compound	symmetry	case	theory	remark	result	experiment
HfNb3Ta4Ge4	Amm2, orthorhombic	-	DFT-PBEsol	-	near-Fermi-level density of states (DOS, window half-width ≈ 0.4 eV) 0.508 states/eV per atom; frequency of the highest optical mode at Γ in the computed cell 274.0 cm⁻¹	-
K2CdSiS4	C2, monoclinic	-	DFT-HSE06	-	θD from elastic constants 190.7 K	-
TaGaCo2	I4/mmm, tetragonal	-	DFT-PBEsol	-	V/N 12.7 Å³ per atom	TaGaCo2 (Fm-3m): volume = 12.99 Å³/atom (diffraction)
CaCdAl8O14	C2, monoclinic	+1.5% uniaxial strain along [010]	DFT-PBEsol	-	min. optical phonon freq. at Γ (imag. as negative) 23.26 cm⁻¹; ε∞ (isotropic average) 2.985; direction-averaged n(0) 1.728	-
RbK2LaCl6	R3, rhombohedral	+1.5% uniaxial strain along [0001]	DFT-HSE06	-	calculated direct gap Eg,dir 6.688 eV	-
zinc(II) selenide	-	+0.5% uniaxial strain along [110]	SCAN	-	V/N 22.4 Å³ per atom	unstrained ZnSe (F-43m): volume = 22.55 Å³/atom (diffraction)
Sn2PtS3Se3	P3m1, trigonal	-1.2% uniaxial strain along [0001]	r2SCAN+D3(BJ)	-	min. optical phonon freq. at Γ (imag. as negative) 22.06 cm⁻¹	-
Ba2MgB2O6	R-3m, rhombohedral	-	DFT-PBEsol	without LO-TO splitting	highest optical phonon frequency at Γ 1217 cm⁻¹	-
Na3AgCl3Br	Pm-3m	-	r2SCAN+D3(BJ)-ATM	-	ε(0) 7.4	-
SrAuAs	P-6m2, hexagonal	-	AM05	-	formation energy -0.88 eV/atom	-
La2ScSnN	P4/mmm, tetragonal	-	PET-OMAD-S (machine-learned potential)	-	single-crystal elastic constant C44 48.32 GPa; Poisson's ratio νH in the Hill approximation 0.312; longitudinal wave velocity of the polycrystalline aggregate 4.286 km/s; transverse elastic wave velocity in the polycrystal 2.239 km/s; θD from elastic constants 261.3 K	-
VHg2	I4/mmm	-	MACE-MPA-0 (machine-learned potential)	-	V/N 19.7 Å³ per atom	-
Y4In3GaSe2	Pm, monoclinic	+1.6% uniaxial strain along [010]	DFT-HSE06	-	near-Fermi-level density of states (DOS, window half-width ≈ 0.2 eV) 0.192 states/eV per atom; E_strained − E_unstrained 1.934 meV atom⁻¹; longitudinal stress in uniaxial tension (+) or compression (−) 1.593 GPa	-
Cd3SbBr3	Pm, monoclinic	-	PBEsol+D3(BJ)	-	mh* (harmonic average over directions) 0.183 m_0	-
CsTaOBr2Cl2	C2	-	SevenNet-0 (machine-learned potential)	-	B0 11 GPa	-
Zr2TiCo6Sn3	Immm	-	DFT (LDA)	-	calculated E_gap 0.00 eV	-